DFT results

F6LiV2 (No. 150) was studied in r2SCAN+U, where its V/N equals 11.2 Å³/atom.
Sr2CrTiO6 (Fm-3m) was studied in r2SCAN+U, where its calculated direct gap Eg^dir equals 0.13 eV.
GaIrMn(10-12) (No. 194) was studied in DFT-r2SCAN, where its surface energy σ equals 1.46 J m-2.
Within r2SCAN+rVV10, SiSe2 (P21/c) is found to have a V/N of 26.6 Å³/atom. In experiments on SiSe2 (Ibam), the volume is 28.25 Å³/atom (diffraction).
FeNb5O14 (No. 1) was studied in DFT-r2SCAN (remark: the magnetic order is undecided), where its net magnetic moment μ equals 0.08 μB/atom.
Within DFT-HSE06, Se6SnZr2 (No. 162) is found to have a calculated electronic band gap of 0.47 eV.
Within r2SCAN+DMFT at 600 K with a fixed double counting, Co4Pt5Sb (P4/m) (double counting: fixed, kelvin: 600) is found to have a magnetic-ion contribution to the states at the poorer edge of the DMFT gap (0 if there is no gap or a wide band sets it) of 0.00 %.
Within r2SCAN+U, Au2NiO4Zr (No. 12) is found to have a largest atomic magnetic moment of 1.69 Bohr magnetons, a magnetisation μ0M of 0.00 T and an energy gain of the FM state over the most stable alternative spin configuration of -3 meV per magnetic atom.
NiO5PSb (No. 2) was studied in r2SCAN+U+rVV10, where its E_form equals -1.85 eV atom⁻¹.
F2Pt (No. 14) was studied in HSE06 fit to orders, Monte Carlo (remark: classical, and 451 K with the quantum factor), where its antiferromagnetic ordering temperature T_N by HSE06 total-energy mapping equals 225 K.
BC2CsO6(102) (No. 122) was studied in DFT-r2SCAN, where its surface energy σ equals 0.51 J m-2.
BBiCrPTe6 (No. 2) was studied in r2SCAN+rVV10, where its V/N equals 29.2 Å³/atom.